PdAuNiCr (Pmmm) by SevenNet-0 (machine-learned potential) → ω_max(Γ) of the simulation cell 209.8 1/cm
CdZnHgMgTe4 (Cm) by DFT (LDA) → formation energy per atom -0.3 eV per atom
Al3GaN4 (P-4m2), under biaxial strain of +1% in the (100) plane by ωB97X → theoretical smallest direct gap 9.682 eV; vs lab value: Al0.75Ga0.25N (alloy, wurtzite, P63mc): band gap 5.25 eV (film, 300 K, deep-UV photoluminescence)
3R-TaS2 (R3m), under biaxial strain of -2% in the (0001) plane by HSE06+D3(BJ) (remark: without LO-TO splitting) → highest Γ-point phonon frequency 428 1/cm; vs lab value: unstrained TaS2 (2H, P63/mmc): highest zone-centre phonon 404 cm⁻¹ (single crystal, 300 K, Raman spectroscopy)
Ga2AsSb (Cm), -1.5% uniaxial strain along [100] by mBEEF → theoretical energy band gap 0.4 eV; vs lab value: unstrained GaAs0.5Sb0.5 (alloy, F-43m): band gap 0.81 eV
Li2Nb2Se3Te (P3m1) by MS2 → directionally averaged hole effective mass (harmonic mean) 0.727 m0
AlGa3N3Sb (Cm), under biaxial strain of +2.4% in the (001) plane by PET-OMat-S (machine-learned potential) → atomic volume 15 A^3/atom
SnSrTeO6 (P312) by PET-OMat-S (machine-learned potential) → Hill shear modulus 43.71 GPa, E_VRH 112.5 GPa, stiffness matrix element C11 202.8 GPa, stiffness matrix element C12 94.51 GPa, stiffness matrix element C13 45.48 GPa, stiffness matrix element C33 94.82 GPa
Ta3Ti3N4 (P4mm), on the lattice of Ta3W3N4 by DFT (LDA) → DOS near EF (about ±0.2 eV) 0.479 states/eV per atom
Al2Ag2La (I4/mmm), under biaxial strain of -1.5% in the (110) plane by DFT-r2SCAN → theoretical energy band gap 0.0 eV
HfZnAs2 (R-3m) by SevenNet-l3i5 (machine-learned potential) → atomic volume 20 A^3/atom
HgCdPb4S4Se2 (P1) by MS1 → formation energy per atom -0.4 eV per atom
Nb2Ta3HfC3 (P3m1) by PET-OMat-S (machine-learned potential) → Hill shear modulus 92.83 GPa, E_VRH 242.6 GPa, stiffness matrix element C11 386.9 GPa, stiffness matrix element C12 106.0 GPa, stiffness matrix element C13 122.3 GPa, stiffness matrix element C33 408.3 GPa
TiMgNa2Te4 (P2/m) by DFT-r2SCAN → mass density 4.684 g/cm3, mean nearest-neighbour distance 2.931 Å, lattice constant a 7.290 Å, b-axis lattice constant 4.098 Å, c lattice constant 7.813 Å, angle between the a and c axes of the conventional cell 107.3 degrees
WMoNaCs3O8 (P3m1) by LC-ωPBE → atomic volume 21 A^3/atom
AlAgSr2 (P4/mmm) by DFT (LDA) → atomic volume 28 A^3/atom